How well do first-principles methods describe GdPdTl (P-62m)?

Lattice constant a. In the lab it is 7.766 Å (Fe2P type). Calculations give 7.706 Å with DFT-PBEsol.

Volume. Measurements give 22.09 Å³/atom (diffraction). Calculations give 23.29 Å³/atom with CHGNet 0.3.0 (machine-learned potential), 22.62 Å³/atom with DFT-r2SCAN and 21.96 Å³/atom with DFT-PBEsol.

Lattice constant c. Experiment gives 3.809 Å (Fe2P type) and 3.807 Å (diffraction). Calculations give 3.844 Å with DFT-PBEsol.